In experiments on Ta2Rb3AsS11 (Cc), the volume is 25.67 Å³/atom (100 K, diffraction).
Task: estimate the DFT-PBEsol result for Ta2Rb3AsS11 (#9).
Answer: cell volume per atom 25.8 A^3/atom

When CoP3 (Im-3) is measured, the volume is 14.33 Å³/atom (diffraction).
Q: What does DFT-PBEsol give for cobalt triphosphide (#204)?
A: The cell volume per atom is 13.9 A^3/atom.

Experimentally, In (I4/mmm) has a volume of 26.14 Å³/atom (diffraction).
Q: What does B3LYP give for body-centered tetragonal indium?
A: The cell volume per atom is 29.4 A^3/atom.

In experiments on Hg3Tl2Se4 (C2/c), the volume is 27.26 Å³/atom (293 K, diffraction).
Q: What does vdW-DF2 give for Hg3Tl2Se4 (#15)?
A: The cell volume per atom is 34.5 A^3/atom.

Measurements on WSi2 (I4/mmm) find a volume of 13.48 Å³/atom (diffraction).
Q: What does AM05 give for tetragonal WSi2 (I4/mmm)?
A: The cell volume per atom is 13.3 A^3/atom.

Experiment gives CuSiO3·H2O (R-3) a volume of 9.99 Å³/atom (diffraction).
Task: estimate the SCAN result for CuSiO3·H2O dioptase.
Answer: cell volume per atom 9.8 A^3/atom

In experiments on HoRh (Pm-3m), the volume is 19.26 Å³/atom (diffraction).
Q: What does optB86b-vdW give for HoRh (Pm-3m)?
A: The cell volume per atom is 19.2 A^3/atom.

Measurements on In6S7 (P21/m) find a volume of 22.86 Å³/atom (diffraction).
Q: What does SCAN give for hexaindium heptasulfide (#11)?
A: The cell volume per atom is 23.3 A^3/atom.